DFT results

At the PET-OMat-S (machine-learned potential) level, a neutral vacant selenium site (site 3 of 3) in a sheet of Hf₃TiS₅Se₃ (36-atom supercell, elemental reference states) shows an E_f of 2.33 eV.
At the DFT (PBEsol) level, a neutral Cd vacancy (site 1 of 2) in Cd2Hg2ZnS5 [Cm] (50-atom cell) shows a computed largest gap near EF of 0.561 eV and a computed energy gap between occupied and unoccupied states of 0.000 eV.
According to r2SCAN+D3(BJ)-ATM, a (11-20)-oriented surface of InAl₂BAs₄ [R3m, #160] (film thickness 7.9 Å) (remark: doubtful: it includes the strain energy of another functional's geometry) has a γ_surf of 0.61 J/m2.
According to TASK, an isolated sheet of P [P-3m1, #164] (2 layers thick) has an IP of 5.73 eV.
According to DFT (PBEsol), Li4Ta7Nb5O32 [P1] has a formation energy per atom of -2.78 eV atom⁻¹.
At the r2SCAN+rVV10 level, substitutional iridium on the silicon site in fluorite-type CoSi₂ (1/32 substitution) shows an average DOS within approximately ±0.4 eV of the Fermi level of 0.338 states/eV per atom.
According to r2SCAN+rVV10, a (1 1 0)-oriented surface of CoPt₄Ni [P4/mmm, #123] (film thickness 7.7 Å) has an electron work function of 5.33 eV.
At the DFT-LDA level, a (0 1 0)-oriented surface of Mg₂ZrIr₃ [Cmmm, #65] (film thickness 6.7 Å) (remark: doubtful: it includes the strain energy of another functional's geometry) shows a γ_surf of 2.42 J/m2.
At the HSE06 hybrid DFT level, a (0 1 0)-oriented surface of Li₂O [Pnma, #62] (film thickness 6.2 Å) shows a computed band gap of 3.77 eV. Experimentally, bulk Li2O (Fm-3m) has a band gap of 8.0 eV (single crystal).
According to N12-SX, the (11-20) surface of KIrSe2 [R-3m] (7.7 Å film) has an IP of 3.83 eV.
At the RS-DDH level, Bi substituting for Se in CsPSSe2 [Immm] (1 in 16) shows a computed largest gap near EF of 1.733 eV, a computed energy gap between occupied and unoccupied states of 1.733 eV, a total spin magnetic moment of the cell of 1 μB and a maximum local spin moment of 0.289 μB.
According to r2SCAN meta-GGA, filled skutterudite ThFe₄P₁₂ has a lattice constant a of 7.781 Å. As measured, it has a = 7.8 Å (filled skutterudite).
At the SOGGA level, a (010) film of VNi2Ge (about 8 Å thick (on the ordered crystal's own axes)) shows a computed band gap of 0.00 eV.
According to HSE06 hybrid DFT, a (0 1 0)-oriented surface of Pd₂Sn [Pnma, #62] (film thickness 8.7 Å) has an average DOS within approximately ±0.2 eV of the Fermi level of 0.355 states/eV per atom.
According to rVV10, an isolated sheet of SnCl₂ [C2/m, #12] (1L) (remark: doubtful: the cells may differ in a second way, such as a distortion that only some of them made, so their differences needn't come from the stated change) has an IP of 6.82 eV. Measurements on SnCl2 (Pnma) find an ionisation energy of 6.6 eV (film, UPS).
At the PBEsol+DMFT level, a (10-10)-oriented surface of SrNiO₃ [P6₃mc, #186] (film thickness 9.3 Å) shows a largest screened d-shell local moment in the paramagnetic phase of 0.042 μB and a largest unscreened (instantaneous) d-shell local moment of 1.176 μB.
At the DFT-LDA level, the (010) surface of In2AlAs3 [Imm2] (18.9 Å film) shows an EA of 4.55 eV.
According to SOGGA11, substitutional aluminum on the magnesium site (9-fold site) in Mg₂AuGa₂ [C2/m, #12] (1/12 substitution) (remark: doubtful: it includes the strain energy of another functional's geometry) has a substitution energy of 0.53 eV.
According to HSE06 hybrid DFT, Ge substituting for Si in SrAgSi [P63/mmc] (1 in 8) has an average DOS within approximately ±0.4 eV of the Fermi level of 0.563 states/eV per atom.
According to HSE06 hybrid DFT, substitutional mercury on the indium site in Ca₂Pt₃InAl₄ [P-4m2, #115] (1/4 substitution) has an average DOS within approximately ±0.4 eV of the Fermi level of 0.394 states/eV per atom.
At the DFT (PBEsol) level, Mg₂Cd₂Zn₄Te₃Se₅ [Pm, #6] shows an effective mass of electrons of 0.09 m₀.
According to r2SCAN meta-GGA, a (11-20)-oriented surface of MgAuP [P3m1, #156] (film thickness 8.2 Å) (remark: doubtful: it includes the strain energy of another functional's geometry) has a γ_surf of 0.68 J/m2.
At the DFT (PBEsol) level, ZrScIr3In2 [Pm] shows a formation energy per atom of -0.59 eV atom⁻¹.
According to HSE06 hybrid DFT, substitutional silicon on the bismuth site (site 2 of 3) in Bi₂S₃ [P-1, #2] (1/12 substitution) has a computed largest gap near EF of 1.303 eV and a computed energy gap between occupied and unoccupied states of 0.000 eV. When undoped Bi2S3 (Pnma) is measured, the band gap is 1.3 eV (direct).
At the PET-OMAD-S (machine-learned potential) level, a neutral La vacancy in CaLaY2Ru [P4/mmm] (30-atom cell, from the pure elements) shows an E_f of 1.93 eV.
According to BEEF-vdW, a (1 1 0)-oriented surface of Hf₃SiC [Cmcm, #63] (film thickness 13.0 Å) has a computed band gap of 0.00 eV.
According to r2SCAN meta-GGA, a neutral vacant nickel site (site 1 of 2) in RuPtNi₂Al₄ [P4/mmm, #123] (calculated in a cell of 32 atoms) has an average DOS within approximately ±0.4 eV of the Fermi level of 0.353 states/eV per atom.
At the DFT (PBEsol) level, Mn₂Fe₂PdNi₃ [P4/mmm, #123] shows a lattice constant a of 2.635 Å, a c-axis length of 13.67 Å, a mass density of 8.816 g/cc, a mean nearest-neighbour (NN) spacing of 2.504 Å and a min. internuclear distance of 2.478 Å.
At the SevenNet-0+D3(BJ) (machine-learned potential) level, an isolated sheet of TeSeF [P-1, #2] (2 layers thick) shows a cleavage energy Ecl of 0.45 J/m2.
According to r2SCAN meta-GGA, a (110) film of WCu4Al3 (about 8 Å thick, with Ta for the outermost Al) has an average DOS within approximately ±0.2 eV of the Fermi level of 0.589 states/eV per atom.
At the DFT-LDA level, Ta₄BP [I422, #97] shows an average DOS within approximately ±0.4 eV of the Fermi level of 0.487 states/eV per atom.
At the HSE06 hybrid DFT level, the (001) surface of Ta10W [C2/m] (18.5 Å film) shows an electron work function of 3.86 eV.